Calculated properties

monoclinic HfO2 (P21/c), (001) surface, 7.9 Å film by MACE-MPA-0 (machine-learned potential) => γ<sub>surf</sub> 1.11 J/m²
β-Mg<sub>2</sub>Si by PBE => atomic volume 21.4 Å3/atom; vs experimental value: volume = 21.22 Å³/atom (diffraction)
Tl4SeS3 (Fmm2) by r2SCAN => mean bond length at the S site for 2-fold coordination 2.578 Å
CsAuO (I4/mmm) by PBEsol => lattice parameter a 10.09 Å, lattice constant c 6.148 Å, volumetric mass density 7.343 g/cm^3, mean nearest-neighbour (NN) spacing 2.340 Å, mean bond length at the Au site for 2-fold coordination 2.019 Å; vs experimental value: a = 10.16, c = 6.17 Å (diffraction); CsAuO (tetragonal, KAgO type, I-4): density = 7.21 g/cm³ (X-ray)
w-BN (P63mc), Se substituting for N, 1 in 18 by PBEsol+D3(BJ) => theoretical maximum gap around the Fermi energy 3.920 eV, theoretical occupied-unoccupied gap 0.000 eV; vs experimental value: undoped BN (hexagonal, P63/mmc): band gap = 5.96 eV (indirect)
CsCl-type TiRu by r2SCAN => average DOS within approximately ±0.2 eV of the Fermi level 0.222 states/eV per atom, Fermi velocity averaged over the Fermi surface 7.463 10⁵ m/s
LiNa2AgO2 (C2/c) by MACE-MPA-0 (machine-learned potential) => atomic volume 15.4 Å3/atom
Hf4CN (Cmmm), V substituting for Hf (next to 1 C and 2 N), 25% V by PBE => average DOS within approximately ±0.4 eV of the Fermi level 0.567 states/eV per atom
ZnCdMgO<sub>3</sub> (P-3m1, no. 164), neutral magnesium vacancy defect (VMg), relative to the pure elements, supercell of 48 atoms by LDA (remark: doubtful: it includes the strain energy of another functional's geometry) => E<sub>form</sub> 8.36 eV
GaAlP2 (R3m), (11-20) surface, 5.8 Å film by PBE => electron affinity 5.03 eV
TiC (P6<sub>3</sub>/mmc, no. 194), carbon-site boron (BC), 1-in-16 replacement by PET-OMat-S (machine-learned potential) => ΔE<sub>sub</sub> 1.67 eV
AlLu<sub>3</sub>O<sub>6</sub> (R-3, no. 148) by LDA => directionally averaged hole effective mass (harmonic mean) 1.956 m_0
ZrHfCs<sub>4</sub>IBr<sub>11</sub> (Cm, no. 8) by r2SCAN (remark: doubtful) => electron band mass 1.99 m_0
Ti<sub>2</sub>Si<sub>3</sub>C<sub>5</sub> (P3m1, no. 156), neutral silicon vacancy defect (VSi) (site 1 of 3), relative to the pure elements, supercell of 30 atoms by PBEsol (remark: doubtful: it includes the strain energy of another functional's geometry) => E<sub>form</sub> 7.36 eV
PbBr<sub>2</sub> (Pnma, no. 62), two-dimensional (2D) nanosheet, layer number N = 1 by HSE06@PBE => electron affinity 3.95 eV
SiGe (010) surface (Ama2, no. 40), 5.5 Å thick hydrogen-passivated film by PBE0@PBE => electron affinity 2.66 eV
HfSeTe (Cm, no. 8), two-dimensional (2D) nanosheet, layer number N = 1 by PBE+D3(BJ) => average DOS within approximately ±0.2 eV of the Fermi level 0.191 states/eV per atom
CdAs (001) surface (Pbca, no. 61), 4.1 Å slab by HSE06@PBE => electron affinity 3.41 eV
half-Heusler PtHfGe by PBEsol => static dielectric constant ε<sub>0</sub> 20.3
wolframite-type TaScO<sub>4</sub> (001) surface, 5.1 Å slab by HSE03 => theoretical electronic band gap 4.15 eV
ZnO (P4<sub>2</sub>/mnm, no. 136), neutral zinc vacancy defect (VZn), 32-atom simulation cell, +3% equibiaxial strain parallel to (001) by r2SCAN+rVV10 (remark: doubtful: the moment doesn't fit the electron count, so bands are partly filled on this k-mesh) => net magnetic moment of the simulation cell (spin only) 1.586 μB, maximum local spin moment 0.275 μB
Nb<sub>5</sub>TaN<sub>6</sub> (Pmm2, no. 25), niobium-site hafnium (HfNb) (site 3 of 3), 10% Hf-doped by PBE (remark: doubtful) => net magnetic moment of the simulation cell (spin only) 0.166 μB, maximum local spin moment 0.030 μB
AlScY<sub>2</sub>O<sub>6</sub> (R3, no. 146) by PBEsol => ⟨ε<sub>∞</sub>⟩ 4.293, n<sub>∞</sub> (orientational average) 2.072, optical anisotropy Δn (n<sub>e</sub> − n<sub>o</sub>) -0.058
Cl3K2Rb (1 1 0) surface (#139), 9.5 Å film by HSE06@PBE => theoretical minimum direct energy gap 6.146 eV
LaSe, (110) film, about 8 Å thick by PBEsol => average DOS within approximately ±0.2 eV of the Fermi level 0.622 states/eV per atom
Bi2ScTiO6 (R3) by SevenNet-0 (machine-learned potential) => atomic volume 13.4 Å3/atom
Nb<sub>2</sub>TaN<sub>3</sub> (P-6m2, no. 187) by r2SCAN (remark: doubtful: the average over energy may be far from the value at the Fermi level itself, and can even change the other way) => average DOS within approximately ±0.4 eV of the Fermi level 0.081 states/eV per atom
Co<sub>3</sub>Si (P6<sub>3</sub>/mmc, no. 194) by WC => theoretical electronic band gap 0.00 eV; vs experimental value: Co3Si (phase not stated): band gap = 0 eV (metallic, no gap)
Ga<sub>2</sub>InP<sub>3</sub> (Cm, no. 8), phosphorus-site germanium (GeP) (next to 3 Ga and 1 In), -3.6% biaxial strain in the (11-20) plane (cubic {110}), 1 in 12 substituted by PBE => lattice parameter a 6.677 Å, lattice parameter b 4.131 Å, lattice constant c 9.479 Å, average bond length at the dopant site (4 nearest neighbors) 2.464 Å, relative variation of the volume per atom 0.819 %
SnSiSSe<sub>3</sub>, two-dimensional (2D) nanosheet by PBE (remark: doubtful) => ionization potential 5.77 eV
ZrAg5Sn2 (Pmm2), Cd substituting for Sn (site 1 of 2), 1 in 8 by r2SCAN => lattice parameter a 4.736 Å, lattice parameter b 5.995 Å, lattice constant c 5.484 Å, average bond length at the dopant site (12 nearest neighbors) 2.985 Å, relative variation of the volume per atom -1.066 %
hcp Co (P63/mmc), (0001) surface, 10.1 Å film by PBE => average DOS within approximately ±0.2 eV of the Fermi level 0.999 states/eV per atom, degree of spin polarisation around E<sub>F</sub> -70.02 %, maximum local spin moment 1.827 μB